Computed values

Cu₂CdSiS₄ in I-42m
functional: r2SCAN
band gap pressure coefficient: 56.1 meV/GPa
calculated band gap volume deformation potential: -4.57 eV
calculated dE_g^dir/d ln V: -4.57 eV
bulk modulus under hydrostatic loading: 81.4 GPa

Sr3CaV4O12 in P2/m
functional: r2SCAN+U
band gap pressure coefficient: -23.9 meV/GPa
calculated band gap volume deformation potential: 4.24 eV
d(log moment)/d(log volume): 0.67
bulk modulus under hydrostatic loading: 178 GPa

C₃H₁₀Br₃HgN in P2₁/c
functional: r2SCAN+rVV10
band gap pressure coefficient: -55.2 meV/GPa
calculated band gap volume deformation potential: 0.61 eV
calculated dE_g^dir/d ln V: 0.36 eV
bulk modulus under hydrostatic loading: 11.0 GPa

CaYCuTe₃ in P2₁/m
functional: r2SCAN+rVV10
band gap pressure coefficient: -46.6 meV/GPa
calculated band gap volume deformation potential: 1.93 eV
calculated dE_g^dir/d ln V: 1.32 eV
bulk modulus under hydrostatic loading: 41.4 GPa

ordered CsBr₀.₂₅Cl₀.₇₅ in Pm-3m
functional: r2SCAN+rVV10
band gap pressure coefficient: 135 meV/GPa
calculated band gap volume deformation potential: -2.09 eV
calculated dE_g^dir/d ln V: -2.09 eV
bulk modulus under hydrostatic loading: 15.4 GPa

Rb2Pd3S4 in Fmmm
functional: r2SCAN
band gap pressure coefficient: -47.7 meV/GPa
calculated band gap volume deformation potential: 1.09 eV
calculated dE_g^dir/d ln V: 0.89 eV
bulk modulus under hydrostatic loading: 22.8 GPa

Sr₃V₂S₈ in R-3m
functional: r2SCAN
band gap pressure coefficient: -25.2 meV/GPa
calculated band gap volume deformation potential: 1.09 eV
calculated dE_g^dir/d ln V: 1.31 eV
bulk modulus under hydrostatic loading: 43.4 GPa

C₁₁H₁₂N₄O₃S in P-1
functional: r2SCAN+rVV10
band gap pressure coefficient: -106 meV/GPa
calculated band gap volume deformation potential: 1.56 eV
calculated dE_g^dir/d ln V: 1.57 eV
bulk modulus under hydrostatic loading: 14.8 GPa

Ba₅Ru₂O₁₀ in P6₃/mmc
functional: r2SCAN
band gap pressure coefficient: -18.7 meV/GPa
calculated band gap volume deformation potential: 1.57 eV
calculated dE_g^dir/d ln V: 1.57 eV
d(log moment)/d(log volume): 0.17
bulk modulus under hydrostatic loading: 83.9 GPa

BaMgGeS₄ in Fdd2
functional: r2SCAN+rVV10
band gap pressure coefficient: -22.1 meV/GPa
calculated band gap volume deformation potential: 0.84 eV
calculated dE_g^dir/d ln V: 0.84 eV
bulk modulus under hydrostatic loading: 37.8 GPa

LaNbO₄ in P2/c
functional: r2SCAN
band gap pressure coefficient: 6.0 meV/GPa
calculated band gap volume deformation potential: -0.84 eV
calculated dE_g^dir/d ln V: -1.25 eV
bulk modulus under hydrostatic loading: 140 GPa
lab value: LaNbO4 (C2/c): bulk modulus 111 GPa (high-pressure study to 3.3 GPa)

ZnGeP₂ in P-4m2
functional: r2SCAN
band gap pressure coefficient: 33.0 meV/GPa
calculated band gap volume deformation potential: -2.80 eV
calculated dE_g^dir/d ln V: -3.31 eV
bulk modulus under hydrostatic loading: 84.9 GPa
lab value: ZnGeP2 (I-42d): bulk modulus 79 GPa (energy-dispersive x-ray diffraction in a diamond anvil cell)

Ba₂Sc₂O₅ in C2/c
functional: r2SCAN
band gap pressure coefficient: 11.3 meV/GPa
calculated band gap volume deformation potential: -0.66 eV
calculated dE_g^dir/d ln V: -1.51 eV
bulk modulus under hydrostatic loading: 58.8 GPa

ordered Mg₀.₂Cd₀.₈O in I-4
functional: r2SCAN
band gap pressure coefficient: 5.1 meV/GPa
calculated band gap volume deformation potential: -0.56 eV
calculated dE_g^dir/d ln V: -0.56 eV
bulk modulus under hydrostatic loading: 111 GPa

MnFeV₄O₁₂ in C2
functional: r2SCAN+U
band gap pressure coefficient: -37.2 meV/GPa
calculated band gap volume deformation potential: 2.14 eV
calculated dE_g^dir/d ln V: 1.39 eV
d(log moment)/d(log volume): -0.07
bulk modulus under hydrostatic loading: 57.6 GPa

InWO₄ in P2₁/c
functional: r2SCAN+U
band gap pressure coefficient: 5.9 meV/GPa
calculated band gap volume deformation potential: -1.21 eV
calculated dE_g^dir/d ln V: -2.37 eV
d(log moment)/d(log volume): 0.32
bulk modulus under hydrostatic loading: 205 GPa